DFT results

| compound | symmetry | method | volume per atom [Å3/atom] | experimental value |
|---|---|---|---|---|
| rhombohedral silver barium selenide Ag2Ba2Se3 | R-3m, no. 166 | r2SCAN+rVV10 | 28.9 | - |
| rock-salt InSb | Fm-3m | DFT (r2SCAN) | 28.2 | InSb (F-43m): volume = 33.98 Å³/atom (diffraction) |
| VNi2Si2 | Immm | DFT (r2SCAN) | 12.3 | - |
| cubic HfOSe | P213, no. 198 | DFT (r2SCAN) | 16.2 | - |
| Ga2VO4(PO4) | C2 | r2SCAN+U | 15.2 | - |
| cubic sodium phosphide | Fm-3m, no. 225 | LAK | 20.1 | Na3P (P63/mmc): volume = 23.32 Å³/atom (165 K, diffraction) |
| trigonal LiNaSiF6 | P312, no. 149 | r2SCANh | 11.1 | - |
| rhombohedral DyRh3PtPb intermetallic | R3m, no. 160 | DFT (r2SCAN) | 17.7 | - |
| orthorhombic strontium manganese hafnium oxide SrMnHf2O6 | Pmc21, no. 26 | r2SCAN+U | 12.8 | - |
| monoclinic zirconium diiodide | C2/m, no. 12 | r2SCAN+D3 | 31.9 | ZrI2 (P21/m): volume = 31.61 Å³/atom (diffraction) |
| cubic strontium scandium niobium oxide Sr2ScNbO6 | Fm-3m, no. 225 | DFT (r2SCAN) | 13.2 | - |
| tetragonal barium aluminum telluride BaAl2Te4 | P4/nbm, no. 125 | r2SCANh | 35.9 | volume = 34.77 Å³/atom (diffraction) |